Simulation summary

- 3R-GaSe: SOGGA calculated energy band gap 0.94 eV [measured: band gap = 2.01 eV (295 K, photoluminescence peak)]
- Cu$_{2}$Tl$_{2}$STe$_{3}$ (C2, no. 5): r²SCAN calculated energy band gap 0.00 eV
- Tl$_{3}$TeBr (C2/m, no. 12), (100)-plane biaxial strain: -3%: HSE06 calculated energy band gap 0.89 eV
- PtPdCu$_{6}$ (P4/mmm, no. 123), lattice fixed to that of PtNiCu$_{6}$: PBEsol calculated energy band gap 0.00 eV
- CuNbGe (I4/mmm, no. 139): PBEsol+SOC calculated energy band gap 0.00 eV
- AuAgCl$_{6}$ (R$\bar{3}$, no. 148), (0001)-plane biaxial strain: -1%: PBEsol calculated energy band gap 0.33 eV
- FeTaCSe$_{2}$ (P3m1, no. 156): BEEF-vdW calculated energy band gap 0.00 eV
- W$_{2}$SO$_{5}$ (P4mm, no. 99), (110)-plane biaxial strain: +1%: PBE0 calculated energy band gap 2.35 eV